C6H4N8O3 (space group C2/c) by HSE06 → calculated bandgap 3.57 eV
Ba8PdPt3 (space group R-3m, rhombohedral) by r2SCAN+rVV10 → λ_dip (reflectance) 420 nm, dip reflectivity R_dip 17 %
Y6FeBr10 (space group P-1, triclinic) by HSE06 → calculated bandgap 0.67 eV
Yb2O2Se (space group P-3m1) by r2SCAN → slope of ln(magnetic moment) vs. ln(volume) -1.02, B 105 GPa
Cd2TeS (space group I-42d) by r2SCAN+rVV10 → hydrostatic pressure coefficient of the energy gap 55.0 meV/GPa, calculated hydrostatic deformation potential of the gap (dE_g/dlnV) -2.85 eV, calculated hydrostatic deformation potential of the lowest direct gap (dE/d ln V) -2.85 eV, B 51.8 GPa
C8H4N8 (space group P21) by r2SCAN+rVV10 → elastic stiffness constant C11 33.0 GPa, elastic stiffness constant C12 11.9 GPa, elastic stiffness constant C13 11.8 GPa, elastic stiffness constant C22 15.7 GPa, elastic stiffness constant C23 9.6 GPa, elastic stiffness constant C33 17.9 GPa
mercury pyroantimonate pyrochlore by r2SCAN → Hg 5d PDOS per atom integrated over occupied states 9.9, centroid of the occupied Hg 5d PDOS (E_VBM = 0) -4.53 eV, Sb 5s PDOS per atom integrated over occupied states 0.6, centroid of the occupied Sb 5s PDOS (E_VBM = 0) -8.85 eV, Sb 5p PDOS per atom integrated over occupied states 1.1, centroid of the occupied Sb 5p PDOS (E_VBM = 0) -5.30 eV
C2H3CuN4S (space group P21/c, monoclinic) by r2SCAN+rVV10 shifted to the HSE06 gap → principal refractive index at 589 nm (15° from a) 1.83, 589 nm refractive index for polarization 13° off the c-axis 2.10, refractive index along the b axis at 589 nm 2.11
Sr2ScTaO6 (space group Fm-3m, cubic) by r2SCAN → electron effective mass m* 0.63 m_0
YRuCuGe2 (space group I-4m2, tetragonal) by r2SCAN → Y 4d PDOS at E_F (states/eV/Y atom) 0.57, Ru 4d PDOS at E_F (states/eV/Ru atom) 1.00, Cu 3d PDOS at E_F (states/eV/Cu atom) 0.19, Ge 4s PDOS at E_F (states/eV/Ge atom) 0.028, Ge 4p PDOS at E_F (states/eV/Ge atom) 0.25
La6InSb (space group P4/mmm, tetragonal) by r2SCAN → G-modulus 22.9 GPa, Young's modulus (Y) 58.2 GPa, Poisson's ratio (μ) 0.27, crystallographic density D_x 6.92 g/cm³, B 42.1 GPa, elastic anisotropy (universal index) 0.45
NiRhPdGa (space group F-43m, cubic) by r2SCAN → J_s 0.24 T, DOS spin polarization at E_F -82 %
Pt7ZnSi2 (space group I4/mmm, tetragonal) by r2SCAN → spectral width of the hyperbolic regime 0.00 eV, mean imaginary dielectric constant ε₂ due to interband transitions at wavelengths of 800 to 2500 nm 51
Sr2ZnMoO6 (space group Fm-3m) by GW (G0W0@r2SCAN) → calculated bandgap 3.73 eV; vs experiment: Sr2ZnMoO6 (I4/m): band gap = 2.7 eV (powder, diffuse reflectance)
LaPdBi2 (space group P4/nmm, tetragonal) by r2SCAN+rVV10 → average Bader charge of La 1.49 e, average Bader charge of Pd -0.64 e, average Bader charge of Bi -0.43 e
manganese(III) sulfide (space group P-31c, trigonal) by r2SCAN → Bader volume averaged over Mn sites 9.9 Å3, Bader volume averaged over S sites 24.0 Å3